DFT results

Task: estimate the CHGNet 0.3.0 (machine-learned potential) result for FeSi-type PtAl (+1.6% biaxial strain in the (111) plane) (remark: without LO-TO splitting).
Answer: highest optical phonon frequency at Γ 291 cm⁻¹

Q: What does PBEsol give for Rb2NaInI4 (space group P2/m)?
A: The E_form is -1.30 eV atom⁻¹.

Task: estimate the M06 result for CuInAl3GaO8 (space group R3m) (-1.5% biaxial strain in the (0001) plane, other dimensions held).
Answer: theoretical bandgap energy 2.40 eV

Task: estimate the MACE-MPA-0 (machine-learned potential) result for TiMo2Co (space group Imm2) (remark: without LO-TO splitting).
Answer: highest optical phonon frequency at Γ 270 cm⁻¹

When Ca2V2O7 (P-1) is measured, the formation enthalpy is -3083 kJ/mol (298 K, Kubaschewski's thermochemical tables).
Q: What does LDA give for Ca2V2O7 (space group C2/m) (remark: doubtful: it includes the strain energy of another functional's geometry)?
A: The E_form is -3.07 eV atom⁻¹.

Task: estimate the MACE-MPA-0 (machine-learned potential) result for AgNb3O8 (space group C2/c).
Answer: lowest optical phonon frequency at Γ (imaginary shown as negative) 61.55 cm⁻¹

Q: What does r2SCAN give for Sc2Te2Se (space group Cc) (+4.5% shear strain between [010] and [001]) (remark: without LO-TO splitting)?
A: The highest optical phonon frequency at Γ is 276 cm⁻¹.

When unstrained GeO2 (P3121) is measured, the highest zone-centre phonon is 960 cm⁻¹ (Raman).
Q: What does LDA give for alpha-quartz GeO2 (space group P3121) (-1.5% biaxial strain in the (0001) plane) (remark: without LO-TO splitting)?
A: The highest optical phonon frequency at Γ is 864 cm⁻¹.

Task: estimate the r2SCAN-L result for KAg2SbSe4 (space group I-42m) (+0.5% biaxial strain in the (100) plane).
Answer: total energy per atom referenced to zero strain -0.198 meV per atom and avg. in-plane stress (+ = tension) 0.053 GPa

Task: estimate the HSE06 result for Ti2Cr2C3 (space group C2/m) (remark: without LO-TO splitting).
Answer: highest optical phonon frequency at Γ 777 cm⁻¹

Task: estimate the PBEsol result for In2AsSb (space group P4/nmm).
Answer: atomic volume 25.5 Å^3/atom

Q: What does HSE06 give for LaY3Fe4C4 (space group I4mm)?
A: The electronic density of states near the Fermi level (within about 0.4 eV) is 0.456 states/eV per atom.

Q: What does r2SCAN give for WAg2Cu (space group P4/mmm) (remark: doubtful)?
A: The avg. Fermi velocity vF is 4.477 10⁵ m/s.

Q: What does PBEsol give for BaCaPtAl (space group R3m)?
A: The E_form is -0.60 eV atom⁻¹.

Q: What does r2SCAN give for Mg3SeS2 (space group Cmcm)?
A: The static dielectric constant κ is 14.1.

Task: estimate the r2SCAN result for Sn6SiO8 (space group F-43m).
Answer: static dielectric constant κ 14.3

Q: What does PET-MAD-S 1.6 (machine-learned potential) give for K2InLiTeSe (space group I212121)?
A: The atomic volume is 31.7 Å^3/atom.

Task: estimate the PBEsol result for BaAu2In (space group R-3m).
Answer: resistivity ρ at 300 K 26.5 uOhm cm

Q: What does r2SCAN give for KLiZnSe2 (space group I-4m2)?
A: The density ρ is 3.856 g cm⁻³, the mean distance to the closest neighbouring atom is 2.714 Å, the lattice constant a is 4.101 Å, the unit-cell edge length c is 13.80 Å and the average Zn-site bond length (4 nearest neighbors) is 2.512 Å.

Q: What does MACE-MPA-0 (machine-learned potential) give for CrMo2Si (space group Ama2)?
A: The transverse elastic wave velocity in the polycrystal is 3.760 km s⁻¹ and the Debye characteristic temperature from elastic data is 519.1 K.

Q: What does PBEsol give for ordered In0.25Ga0.25Al0.5N (space group C2/m) (at 4 GPa)?
A: The theoretical direct gap Eg,dir is 2.228 eV.

Task: estimate the PET-MAD-S 1.6 (machine-learned potential) result for NbMo3 (space group P4/mmm).
Answer: atomic volume 16.2 Å^3/atom

Task: estimate the PET-OMat-S (machine-learned potential) result for Al8NP7 (space group P-4m2).
Answer: lowest optical phonon frequency at Γ (imaginary shown as negative) 121.0 cm⁻¹, directionally averaged lattice thermal conductivity κL at 300 K 40.50 W/(m K), lattice thermal conductivity perpendicular to the c axis at 300 K 41.38 W/(m K), c-axis lattice thermal conductivity at 300 K 38.75 W/(m K) and directionally averaged lattice thermal conductivity at 300 K without isotope scattering 40.50 W/(m K)

Task: estimate the PBEsol result for Ir2PdGa3 (space group P4/mmm).
Answer: atomic volume 14.0 Å^3/atom